{"compound": "Sc3InN4", "space_group": "Fmmm, No. 69", "method": "SevenNet-l3i5 (machine-learned potential)", "formation enthalpy [eV atom⁻¹]": -1.37}
{"compound": "ZrSSe", "space_group": "C2/m, No. 12", "method": "PET-OMat-S+D3(BJ) (machine-learned potential)", "lowest zone-centre optic mode frequency (negative when imaginary) [1/cm]": 67.86}
{"compound": "AlGaPSb", "space_group": "Pm, No. 6", "method": "DFT (LDA)", "hole effective mass (harmonic mean over directions) [mₑ]": 0.288}
{"compound": "Hf3TiS8", "system": "atomically thin sheet, strained -1% along both in-plane axes", "method": "HSE06+D3(BJ)", "E_vac − E_VBM [eV]": 6.64}
{"compound": "Be2AsI", "space_group": "P3m1, No. 156", "method": "DFT (LDA)", "remark": "without LO-TO splitting", "maximum zone-center phonon frequency (no LO-TO splitting) [1/cm]": 618}
{"compound": "rhombohedral Sb", "method": "DFT-PBEsol", "remark": "doubtful", "N(E) within ~0.4 eV of EF [states/eV per atom]": 0.184}
{"compound": "Ga2AlAs2P", "space_group": "I-4m2", "method": "DFT-r2SCAN", "effective mass of electrons [mₑ]": 0.10}
{"compound": "Cd8SSe3Te4", "space_group": "C2/m, No. 12", "method": "DFT-PBEsol", "formation enthalpy [eV atom⁻¹]": -0.36}
{"compound": "rock-salt LiCl", "space_group": "Fm-3m", "system": "+3% biaxial strain in the (110) plane", "method": "DFT-r2SCAN", "strain energy [meV atom⁻¹]": 6.843, "mean in-plane stress σ∥ (positive = tensile) [GPa]": 2.086}
{"compound": "MgZnO2", "space_group": "P3m1, No. 156", "experiment": "MgZnO2 (alloy, P63mc): band gap = 4.5 eV (film)", "method": "GW (G0W0@PBE)", "computed minimum direct band gap [eV]": 3.366}
{"compound": "zinc-blende HgSe", "space_group": "F-43m", "system": "-2.4% biaxial strain in the (111) plane", "method": "DFT-r2SCAN", "lowest zone-centre optic mode frequency (negative when imaginary) [1/cm]": 120.9}
{"compound": "CaF2-type Al2Pt", "experiment": "volume = 17.20 Å³/atom (diffraction)", "method": "vdW-DF-cx", "atomic volume [Å³ per atom]": 17.2}
{"compound": "BaHfTi2O7", "space_group": "Imma, No. 74", "method": "DFT-PBEsol", "effective mass of electrons [mₑ]": 1.01}
{"compound": "WMoAgAl5", "space_group": "P4/mmm", "system": "+2.4% biaxial strain in the (100) plane", "method": "PET-MAD-S 1.6 (machine-learned potential)", "strain energy [meV atom⁻¹]": 10.47, "mean in-plane stress σ∥ (positive = tensile) [GPa]": 4.277}
{"compound": "In2GaAl3N6", "space_group": "Cm, No. 8", "system": "-3.6% biaxial strain parallel to (001)", "method": "PBE0@PBE", "computed minimum direct band gap [eV]": 3.407}
{"compound": "rutile TiO2", "space_group": "P42/mnm, No. 136", "system": "at p = 4.5 GPa", "experiment": "TiO2 (rutile, P42/mnm) at ambient pressure: highest zone-centre phonon = 826 cm⁻¹ (single crystal, B2g mode)", "method": "rigid-ion Morse (force field)", "remark": "without LO-TO splitting", "maximum zone-center phonon frequency (no LO-TO splitting) [1/cm]": 907}